Computed values

Q: What does PBE give for HgAl2Se4 (Fd-3m)?
A: The Voigt–Reuss–Hill shear modulus is 24.57 GPa, the Young's modulus E in the Hill approximation is 65.11 GPa, the elastic modulus C<sub>11</sub> is 77.21 GPa, the elastic modulus C<sub>12</sub> is 54.46 GPa and the elastic modulus C<sub>44</sub> is 40.88 GPa.

Task: estimate the r2SCAN result for lithium hydrosulfide (LiHS) (Ama2, no. 40) (shear strain of +6.75% between the [001] and [010] directions) (remark: without LO-TO splitting).
Answer: maximum zone-center phonon frequency (no LO-TO splitting) 2667 cm^-1

Task: estimate the PBE result for ZrSiC2 (P63mc).
Answer: theoretical VBM–CBM gap 0.84 eV

Task: estimate the HSE06@PBE result for MgCdZnO3 (Cm) (+1% uniaxial strain along [001]).
Answer: theoretical VBM–CBM gap 2.41 eV

Task: estimate the PET-OMat-S (machine-learned potential) result for Hf<sub>8</sub>N<sub>5</sub> (P-4m2, no. 115).
Answer: lowest Γ-point phonon frequency excluding acoustic modes (imaginary reported as negative) 88.99 cm^-1

Task: estimate the MS2 result for B<sub>3</sub>PAsSb (P3m1, no. 156).
Answer: theoretical VBM–CBM gap 0.75 eV

Q: What does PBE+D3 give for Si<sub>2</sub>GeP<sub>4</sub> (P2<sub>1</sub>/m, no. 11) (+4.5% strain applied along the [001] axis)?
A: The theoretical VBM–CBM gap is 0.00 eV.

Task: estimate the SevenNet-l3i5 (machine-learned potential) result for ordered KCl<sub>0.2</sub>Br<sub>0.8</sub> (I4/mmm, no. 139).
Answer: lowest Γ-point phonon frequency excluding acoustic modes (imaginary reported as negative) 25.64 cm^-1

Task: estimate the PBEsol result for Ca<sub>2</sub>Ti<sub>2</sub>MnO<sub>8</sub> (C2/m, no. 12).
Answer: volume per atom 11.8 Å^3/atom

Q: What does PBE give for L11 PtCo?
A: The volume per atom is 13.6 Å^3/atom.
Experimentally, PtCo (P4/mmm) has a volume of 13.34 Å³/atom (diffraction).

Q: What does PBE give for LaYAl<sub>2</sub>O<sub>6</sub> (I-42m, no. 121) (under biaxial strain of +3% in the (001) plane)?
A: The lattice constant a is 5.477 Å, the unit-cell parameter c is 7.445 Å, the D<sub>calc</sub> is 5.618 g/cc, the mean distance to the closest neighbouring atom is 2.019 Å, the shortest Y nearest-neighbour distance is 2.348 Å and the d<sub>max</sub> from Y to its first coordination shell is 2.348 Å.

Q: What does PBEsol give for SrPbZr<sub>2</sub>O<sub>6</sub> (Pmm2, no. 25) (+1.5% strain applied along the [010] axis)?
A: The E<sub>strained</sub> − E<sub>unstrained</sub> is 1.905 meV atom⁻¹ and the uniaxial stress (+ tensile, − compressive) is 3.015 GPa.